In experiments on MnRhAs (P-62m), the ordered moment is 3.55 μB (for Mn, roughly, at 6 K, by neutron diffraction). At the r2SCAN level, MnRhAs (Pnma) shows a max. atomic moment of 3.91 μ_B, a saturation magnetization of 0.97 T and a magnitude of the spin polarization at the Fermi level of 12 %.
According to r2SCAN, Li2CuF4 (Cmce) has a max. atomic moment of 0.73 μ_B, a saturation magnetization of 0.00 T and an energy change from FM to the most stable non-FM ordering of -66.5 meV per magnetic atom.
At the r2SCAN level, BaSrMn2As4 (Pmn21) shows a max. atomic moment of 3.93 μ_B, a saturation magnetization of 0.00 T, a magnitude of the spin polarization at the Fermi level of 0.0 % and an energy change from FM to the most stable non-FM ordering of -466 meV per magnetic atom.
According to r2SCAN, LaCrC2 (Cc) has a max. atomic moment of 2.34 μ_B, a saturation magnetization of 0.00 T, a magnitude of the spin polarization at the Fermi level of 0.0 % and an energy change from FM to the most stable non-FM ordering of -9.5 meV per magnetic atom.
At the r2SCAN level, MnRuAs (P-62m) shows a max. atomic moment of 3.90 μ_B, a magnitude of the spin polarization at the Fermi level of 50 % and an energy change from FM to the most stable non-FM ordering of 36.9 meV per magnetic atom.
At the r2SCAN+U level, LiMn(O2)(PO4) (C2/m) shows a max. atomic moment of 3.13 μ_B, a saturation magnetization of 0.37 T, a magnitude of the spin polarization at the Fermi level of 100 % and an energy change from FM to the most stable non-FM ordering of 6 meV per magnetic atom.
According to r2SCAN+rVV10, KTiTe2 (R3m) (remark: the magnetic order is undecided) has a max. atomic moment of 0.89 μ_B, a saturation magnetization of 0.00 T and an energy change from FM to the most stable non-FM ordering of 0.0 meV per magnetic atom.
According to r2SCAN, EuCuSi (P63/mmc) has a max. atomic moment of 6.71 μ_B, a saturation magnetization of 0.00 T, a magnitude of the spin polarization at the Fermi level of 0.0 % and an energy change from FM to the most stable non-FM ordering of -6 meV per magnetic atom.
At the r2SCAN level, palladium(II) fluoride (PdF2) (Cmmm) shows a max. atomic moment of 1.27 μ_B, a saturation magnetization of 0.00 T and an energy change from FM to the most stable non-FM ordering of -68.9 meV per magnetic atom.
According to r2SCAN, K2AgCuF6 (P2_1/c) has a max. atomic moment of 1.03 μ_B, a saturation magnetization of 0.00 T and an energy change from FM to the most stable non-FM ordering of -49.9 meV per magnetic atom.
According to r2SCAN, Fe2MnGa (I4/mmm) has a max. atomic moment of 3.50 μ_B and a magnitude of the spin polarization at the Fermi level of 0.0 %.
At the r2SCAN+U+rVV10 level, CdFeI4 (I-4) shows a max. atomic moment of 3.60 μ_B, a saturation magnetization of 0.00 T and an energy change from FM to the most stable non-FM ordering of -1 meV per magnetic atom.